Simulation summary

When matlockite-type lanthanum oxychloride is calculated with GW (G0W0@PBE), the calculated band gap is 6.44 eV.
When Ti2ZrCN2 (space group P3m1, trigonal) (-1% uniaxial strain along [1-100]) is calculated with DFT (r2SCAN), the length of lattice vector a is 3.094 Å, the unit-cell edge length c is 7.622 Å, the ρ is 5.928 g/cm³, the average nearest-neighbor distance ⟨d_NN⟩ is 2.158 Å, the min. C–1NN distance is 2.142 Å and the longest C–X distance (X = first-shell neighbor) is 2.264 Å.
We ran LAK on TaWMo4P6 (space group Pmm2) (+1.6% biaxial strain in the (010) plane) and found that its electronic DOS in a window of about ±0.4 eV centered on the Fermi energy is 0.398 states/eV per atom.
We ran HSE06@PBE on CdZn3S2Te2 (space group P-4m2) (+0.8% biaxial strain in the (001) plane) and found that its calculated band gap is 1.60 eV.
When KNaGeAs2 (space group Ima2, orthorhombic) is calculated with DFT-PBE, the directional harmonic mean hole mass ⟨1/m_h*⟩⁻¹ is 1.403 m₀.
We ran DFT-PBEsol on Mn2PtNi5 (space group Pmmm, orthorhombic) and found that its length of lattice vector a is 3.576 Å, its b is 3.590 Å, its unit-cell edge length c is 7.127 Å, its ρ is 10.86 g/cm³, its average nearest-neighbor distance ⟨d_NN⟩ is 2.489 Å and its min. Pt–1NN distance is 2.533 Å.
We ran revPBE on Co2Ni2PtSi3 (space group Pm) (on the lattice of Co2Ni2GeSi3) and found that its calculated band gap is 0.00 eV.
When NiAs-type NiBi (space group P63/mmc) (-2% uniaxial strain along [0001]) is calculated with DFT (r2SCAN), the electronic DOS in a window of about ±0.2 eV centered on the Fermi energy is 0.624 states/eV per atom, the ⟨v_F⟩ is 6.394 10⁵ m/s, the E_strain is 2.127 meV per atom and the uniaxial tensile stress (negative in compression) is -1.864 GPa.
When In2AlP3 (space group P3m1, trigonal) (on the lattice of In2AlAs3) is calculated with PET-OMAD-S (machine-learned potential), the bulk modulus B_0 is 41 GPa.
When a sheet of Ge2SSe is calculated with PBE0@PBE, the IP is 4.77 eV.
When MnB4 (manganese tetraboride) (space group Pnnm, orthorhombic) (no spin) is calculated with DFT-PBE, the volume is 7.2 Å³ per atom. In experiments on MnB4 (C2/m), the volume is 7.33 Å³/atom (diffraction).
We ran DFT-PBEsol on LuGaO3 (space group P6_3/mmc, hexagonal) (-2.4% uniaxial strain along [1-100]) and found that its E_strain is 4.069 meV per atom and its uniaxial tensile stress (negative in compression) is -4.471 GPa.